Calculations on BiSb3Te6 in Cm with r²SCAN+D3(BJ) yield a softest optical mode frequency at q = 0 (negative if unstable) of 37.26 1/cm.

Calculations on HfMoV₄ in F4̄3m with HSE yield a softest optical mode frequency at q = 0 (negative if unstable) of 166.8 1/cm.

With r²SCAN+D3(BJ), we obtain for Tl₂Ga₂Se₃Te in R3m (+1.6% biaxial strain in the (0001) plane) a softest optical mode frequency at q = 0 (negative if unstable) of 17.22 1/cm.

With GGA-PBEsol, we obtain for rock-salt GaTe in Fm-3m (+2.25% biaxial strain in the (001) plane) a softest optical mode frequency at q = 0 (negative if unstable) of 53.75 1/cm.

Calculations on SnGeBi₂Te₅ in R3m (+1.6% uniaxial strain along [1-100]) with r²SCAN+rVV10 yield a softest optical mode frequency at q = 0 (negative if unstable) of 24.19 1/cm.

With r²SCAN+D4, we obtain for Mg₂Zn₃S₄Se in I4̄m2 a softest optical mode frequency at q = 0 (negative if unstable) of 59.16 1/cm, an average high-frequency dielectric constant of 4.817, a mean long-wavelength refractive index of 2.195 and a Δn (ne − no) of -0.032.

With SevenNet-l3i5 (machine-learned potential), we obtain for Rh₂Ni₃ in Immm a softest optical mode frequency at q = 0 (negative if unstable) of 89.36 1/cm.

With GGA-PBEsol, we obtain for Cs₃Rb₂CuSb₂ in R3̄m (+1.5% shear strain between [0001] and [11-20]) a softest optical mode frequency at q = 0 (negative if unstable) of 32.32 1/cm, an average high-frequency dielectric constant of 7.227 and a mean long-wavelength refractive index of 2.688.

With GGA-PBEsol, we obtain for EuGe2-type barium disilicide a softest optical mode frequency at q = 0 (negative if unstable) of 144.1 1/cm.

With GGA-PBEsol, we obtain for zinc telluride (+0.75% biaxial strain in the (111) plane) a softest optical mode frequency at q = 0 (negative if unstable) of 177.7 1/cm, an average κL at 300 K of 21.06 W m-1 K-1, a lattice contribution to the thermal conductivity normal to the c axis at 300 K of 20.86 W m-1 K-1, a c-axis κ_lat at 300 K of 21.45 W m-1 K-1 and a κl,avg (300 K, no isotope scattering) of 22.16 W m-1 K-1. When unstrained ZnTe (F-43m) is measured, the thermal conductivity is 0.18 W/(cm K), or 18 W/(m K) (300 K, lattice part) and the thermal conductivity is 18 W/(m K) (300 K).

With GGA-PBEsol, we obtain for γ′-trinickel aluminide in Pm3̄m (+1.6% biaxial strain in the (001) plane, other dimensions held) a softest optical mode frequency at q = 0 (negative if unstable) of 198.7 1/cm.

With LDA, we obtain for tin monoselenide in Fmm2 (at 2 GPa) a softest optical mode frequency at q = 0 (negative if unstable) of 43.67 1/cm.

Calculations on ordered Cs₁.₅Li₁.₅P in R3̄m with GGA-PBEsol yield a softest optical mode frequency at q = 0 (negative if unstable) of 36.43 1/cm, an average high-frequency dielectric constant of 6.055, a mean long-wavelength refractive index of 2.461 and a Δn (ne − no) of 0.035.

Calculations on ordered CdSe₀.₂Te₀.₈ in R3m (-1% biaxial strain in the (0001) plane) with HSE yield a softest optical mode frequency at q = 0 (negative if unstable) of 22.09 1/cm.

Calculations on Zr₂AgAl in P4/mmm (+1.5% uniaxial strain along [110], other dimensions held) with GGA-PBEsol yield a softest optical mode frequency at q = 0 (negative if unstable) of 110.1 1/cm.

With MACE-MPA-0 (machine-learned potential), we obtain for Zr₄AgCu in P4/mmm a softest optical mode frequency at q = 0 (negative if unstable) of 73.04 1/cm.

With GGA-PBEsol, we obtain for Sc₄BiTe₄ in C2/m a softest optical mode frequency at q = 0 (negative if unstable) of 56.95 1/cm.

With GGA-PBEsol, we obtain for double perovskite strontium aluminum niobate a softest optical mode frequency at q = 0 (negative if unstable) of -35.49 1/cm.

With GGA-PBEsol, we obtain for CsYSe₂ in R3̄m (on the lattice of CsLaSe2) a softest optical mode frequency at q = 0 (negative if unstable) of 47.03 1/cm, an average high-frequency dielectric constant of 5.493, a mean long-wavelength refractive index of 2.344 and a Δn (ne − no) of -0.257.

With MACE-MPA-0 (machine-learned potential), we obtain for MgYAuGa in F4̄3m (-1% uniaxial strain along [110]) a softest optical mode frequency at q = 0 (negative if unstable) of 77.66 1/cm.

With GGA-PBEsol, we obtain for NbVRuC in P-3m1 a softest optical mode frequency at q = 0 (negative if unstable) of 49.54 1/cm, an ab-plane electron-phonon resistivity at 300 K of 35.99 μΩ cm, a c-axis electron-phonon resistivity at 300 K of 70.51 μΩ cm, an electron-phonon coupling constant λ of 0.787 and a conduction-electron mean free path at 300 K of 2.270 nm.

With SevenNet-l3i5 (machine-learned potential), we obtain for NiIn₂ in Fm3̄m (+2% biaxial strain in the (001) plane) a softest optical mode frequency at q = 0 (negative if unstable) of 104.0 1/cm.

Calculations on BaSrAu4Ag2Zn4 in C2/m (at 1.5 GPa) with PET-OMAD-S (machine-learned potential) yield a softest optical mode frequency at q = 0 (negative if unstable) of 43.76 1/cm.

Calculations on BaCu₂As₂ in P4/nmm (+1.2% shear strain between [001] and [100]) with r²SCAN yield a softest optical mode frequency at q = 0 (negative if unstable) of 56.98 1/cm.